hybrid DFT (HSE06) gives Ca3Si2P4 (P21/c) a calculated minimum direct energy gap of 1.53 eV.
Experiment gives BaZrN2 (P4/nmm) a smallest direct gap of 1.99 eV (298 K, diffuse reflectance). hybrid DFT (HSE06) gives BaZrN2 (R-3m) a calculated minimum direct energy gap of 0.79 eV.
hybrid DFT (HSE06) gives scheelite-type LiBiMo2O8 (I-4) a calculated minimum direct energy gap of 3.98 eV.
r2SCAN+rVV10 predicts that CmBO3 (P21/c) has a calculated minimum direct energy gap of 3.65 eV.
HSE06+D3 predicts that AgAu3I4 (C2/m) has a calculated minimum direct energy gap of 2.71 eV, a ρ_calc of 8.02 g/cc and a decomposition energy (negative if stable) of 48 meV per atom.
DFT (r2SCAN) gives LuOBr (R-3m) a calculated minimum direct energy gap of 4.46 eV.
hybrid DFT (HSE06) gives CsAu3Se2 (P-3m1) a calculated minimum direct energy gap of 3.35 eV, a ρ_calc of 7.09 g/cc and a decomposition energy (negative if stable) of -57 meV per atom.
hybrid DFT (HSE06) predicts that Rb2Ac3AsS4 (R-3m) has a calculated minimum direct energy gap of 2.14 eV.
hybrid DFT (HSE06) predicts that RbAu3Se2 (P-3m1) has a calculated minimum direct energy gap of 2.68 eV.
r2SCAN+rVV10 predicts that LaTh2PS4 (P21/c) has a calculated minimum direct energy gap of 0.96 eV.
hybrid DFT (HSE06) gives α-LiSiON a calculated minimum direct energy gap of 7.21 eV.
HSE06+D3 gives NaCu3Te2 (R-3m) a calculated minimum direct energy gap of 1.33 eV, a ρ_calc of 6.76 g/cc and a decomposition energy (negative if stable) of 23 meV per atom.
hybrid DFT (HSE06) gives Mn2Zn4As2Te3 (I-4m2) a calculated minimum direct energy gap of 1.36 eV.
DFT (PBE) predicts that Li2TeO4 (Imma) has a calculated minimum direct energy gap of 1.97 eV.
r2SCAN+U+rVV10 predicts that RbVMoCl6 (P1) has a calculated minimum direct energy gap of 2.68 eV.
hybrid DFT (HSE06) predicts that Ca2GeSiN4 (C2) has a calculated minimum direct energy gap of 4.03 eV and a ρ_calc of 3.46 g/cc.